DFT results

Crystal & Space group & Case & Method & Remark & top zone-centre optical mode [1/cm] & expt. \\
\hline
BaTi2N3 & Immm, #71 & - & MACE-MPA-0 (machine-learned potential) & without LO-TO splitting & 460 & - \\
Cr2Mn3Al & P4/mmm, #123 & -1.5% equibiaxial strain in (001) & MACE-MPA-0 (machine-learned potential) & without LO-TO splitting & 278 & - \\
Ga2Al2As3Bi & Cmm2 & - & r²SCAN & without LO-TO splitting & 354 & - \\
MoSi2-type Zr2Pd & I4/mmm, #139 & sheared by +1.5% between the [110] and [001] axes & HSE06 & without LO-TO splitting & 238 & - \\
SP2O6F2 & P-3 & - & rVV10 & without LO-TO splitting & 983 & - \\
Na2Rh & Fm-3m, #225 & - & HSE06 & doubtful; without LO-TO splitting & 119 & - \\
Ag2CdS4 & I41/a, #88 & - & r²SCAN & without LO-TO splitting & 352 & - \\
RhPdCuAl & F-43m, #216 & +3% equibiaxial strain in (111), other strain components zero & r²SCAN & without LO-TO splitting & 278 & - \\
zinc telluride (ZnTe) & P6422, #181 & +2.4% equibiaxial strain in (11-20) & SevenNet-0+D3(BJ) (machine-learned potential) & without LO-TO splitting & 166 & unstrained ZnTe (zinc blende, F-43m): highest zone-centre phonon 177 cm⁻¹ (single crystal, 300 K, off-resonance Raman) \\
HfPtSi & F-43m, #216 & - & PBEsol & without LO-TO splitting & 264 & - \\
ZnCdSSe & Cm & at 1.5 GPa & PBEsol & without LO-TO splitting & 310 & - \\
NiFeSe2 & P-4m2 & - & r2SCAN+rVV10 & not the ground state; doubtful; without LO-TO splitting & 286 & - \\
ordered Sn0.375Ge0.625 & P-4m2, #115 & +0.75% equibiaxial strain in (110) & PET-MAD-S 1.6 (machine-learned potential) & without LO-TO splitting & 250 & - \\
V3CuN & Pm-3m & on the lattice of Co3CuN & r²SCAN & without LO-TO splitting & 919 & - \\
A-type Y2O3 & P-3m1 & +2.25% uniaxial strain along [1-100] & PBEsol & without LO-TO splitting & 508 & unstrained Y2O3 (Ia-3): highest zone-centre phonon 592 cm⁻¹ (powder, Raman) \\
ZnO & F-43m & +1.2% uniaxial strain along [001] & PET-OMAD-S (machine-learned potential) & without LO-TO splitting & 385 & ZnO (P63mc): highest zone-centre phonon 552 cm⁻¹ (the silent B1 mode, at 10 K, by inelastic neutron scattering, on a single crystal) \\
Zr2Ta2SiGe & Imma, #74 & +2% equibiaxial strain in (001), other strain components zero & PET-OMAD-S (machine-learned potential) & without LO-TO splitting & 327 & - \\
Cd2TiSe2S2 & Fmm2, #42 & - & r²SCAN & without LO-TO splitting & 418 & - \\
Mg4AsPN6 & Cm & - & PBEsol & without LO-TO splitting & 955 & - \\
La4Rh4PbSi3 & I4mm, #107 & - & PBEsol & without LO-TO splitting & 326 & - \\
rock-salt BaO & Fm-3m & - & r²SCAN & without LO-TO splitting & 105 & highest zone-centre phonon 146 cm⁻¹ (infrared TO mode) \\
Zn2Sb & P63/mmc, #194 & - & MACE-MPA-0 (machine-learned potential) & without LO-TO splitting & 150 & - \\
MgRuIn & Pmmm, #47 & - & PET-OMat-S (machine-learned potential) & without LO-TO splitting & 296 & - \\
Y2PtAg & Fm-3m, #225 & - & WC & without LO-TO splitting & 169 & - \\